Simulation summary

Calculations on Ge1 Si4 Sn1 in Cm, no. 8 ([100] axis strained by +2.4%, remaining dimensions unchanged) with LAK yield a theoretical band gap of 0.43 eV.

With DFT-PBEsol, we obtain for K1 S2 Y1 in R-3m, no. 166 a direction-averaged hole mass m_h (harmonic mean) of 0.539 mₑ.

With DFT-PBEsol, we obtain for Al3 Cd1 Ga1 O8 Zn1 in R3m, no. 160 (-0.75% isotropic strain within the (0001) plane) (remark: without LO-TO splitting) a maximum zone-center phonon frequency (no LO-TO splitting) of 798 1/cm.

With HSE06@PBE, we obtain for chalcopyrite zinc silicon arsenide a theoretical E_g^dir of 1.769 eV. Experimentally, it has a smallest direct gap of 2.12 eV (chalcopyrite, 300 K, A transition, pseudodirect material).

Calculations on Ta3Ti2V2C7 in R-3m (+0.75% biaxial strain in the (11-20) plane) with PET-MAD-S 1.6 (machine-learned potential) yield an average volume per atom of 10.3 A^3/atom.

Calculations on Bi4 Ge1 Te7 in P-3m1, no. 164 with rev-vdW-DF2 yield an average volume per atom of 33.4 A^3/atom.

With PBEsol+D3(BJ), we obtain for Be3 Mg1 S2 Te2 in R3m, no. 160 an electron band mass of 0.40 mₑ.

Calculations on ordered Hf0.5Ti0.5Si in Pmc21, no. 26 (-1% isotropic strain within the (001) plane) with DFT-PBE yield a near-Fermi-level density of states (DOS, window half-width ≈ 0.2 eV) of 0.280 states/eV per atom, a total energy per atom referenced to zero strain of 2.892 meV/atom and an average in-plane normal stress (+ tensile, − compressive) of -2.818 GPa.

With DFT-PBE, we obtain for Al1 C1 Nb2 in R-3m, no. 166 a near-Fermi-level density of states (DOS, window half-width ≈ 0.2 eV) of 0.558 states/eV per atom and an average Fermi velocity of 4.075 10⁵ m/s.

With PET-MAD-S 1.6+D3(BJ) (machine-learned potential), we obtain for ordered Hf0.25Zr0.75O2 in P-4m2, no. 115 (-1% uniaxial strain parallel to [110]) a total energy per atom referenced to zero strain of 1.500 meV/atom and a uniaxial stress σ (positive in tension) of -4.359 GPa.

With DFT-PBE, we obtain for AuCuSn2 in Imm2 (+3% biaxial strain in the (100) plane) a near-Fermi-level density of states (DOS, window half-width ≈ 0.2 eV) of 0.364 states/eV per atom, a total energy per atom referenced to zero strain of 10.54 meV/atom and an average in-plane normal stress (+ tensile, − compressive) of 2.566 GPa.

Calculations on Fe7W in Im-3m (+1.5% shear strain between [110] and [001]) with PW91 yield a near-Fermi-level density of states (DOS, window half-width ≈ 0.2 eV) of 0.600 states/eV per atom, a spin polarisation of the electronic states near the Fermi level of -0.14 %, a highest spin magnetic moment among all atomic sites of 2.433 Bohr magnetons, a total energy per atom referenced to zero strain of 1.039 meV/atom and a shear stress component of 1.924 GPa.

With GLLB-SC, we obtain for ordered Ge0.125Si0.875C in P3m1, no. 156 an electron band mass of 0.37 mₑ.

With DFT-PBEsol, we obtain for ordered AlP0.2As0.8 in R3m, no. 160 an E_form of -0.46 eV atom⁻¹.

With DFT-PBEsol, we obtain for Cu2 O4 Sn1 Zn1 in P-3m1, no. 164 a near-Fermi-level density of states (DOS, window half-width ≈ 0.2 eV) of 0.563 states/eV per atom and a highest spin magnetic moment among all atomic sites of 0.003 Bohr magnetons.

With DFT-PBEsol, we obtain for C5 Ta4 Zr1 in C2/m, no. 12 (+0.8% isotropic strain within the (001) plane) an average volume per atom of 11.4 A^3/atom.

Calculations on a sheet of MoSnS2Se2 with DFT-PBEsol (remark: doubtful) yield a work function φ of 5.49 eV.

With DFT-PBEsol, we obtain for KScCuO3 in Imm2 a near-Fermi-level density of states (DOS, window half-width ≈ 0.2 eV) of 0.165 states/eV per atom.

Calculations on a sheet of In2TeSe (+1% biaxial strain in its plane) with DFT-PBE yield a total energy per atom referenced to zero strain of 1.278 meV/atom and a mean in-plane stress (σ_xx + σ_yy)/2 (negative in compression) of 0.529 N/m.

Calculations on silver cobalt oxide in R-3m, no. 166 with DFT-PBE yield a theoretical E_g^dir of 0.548 eV.

Calculations on chalcopyrite silver gallium sulfide with DFT-r2SCAN yield a theoretical E_g^dir of 1.541 eV. Experimentally, AgGaS2 (I-42d) has a band gap of 2.68 eV (chalcopyrite).

Calculations on Fe2Co3Pt7Mn2 in P4mm with SevenNet-0 (machine-learned potential) yield a Hill-averaged shear modulus G_H of 50.22 GPa, a Hill-averaged Young's modulus of 125.9 GPa, an elastic constant C11 of 109.8 GPa, an elastic constant C12 of 64.16 GPa, an elastic constant C13 of 59.24 GPa and an elastic constant C33 of 204.4 GPa.

Calculations on hexagonal lanthanum oxide in P-3m1, no. 164 with DFT-PBEsol (remark: without LO-TO splitting) yield a maximum zone-center phonon frequency (no LO-TO splitting) of 439 1/cm. When it is measured, the highest zone-centre phonon is 408 cm⁻¹ (single crystal, Raman spectroscopy).

With TPSS, we obtain for O5 Sn1 W1 in Cc, no. 9 (-1% uniaxial strain parallel to [010]) (remark: doubtful) an electron band mass of 1.38 mₑ.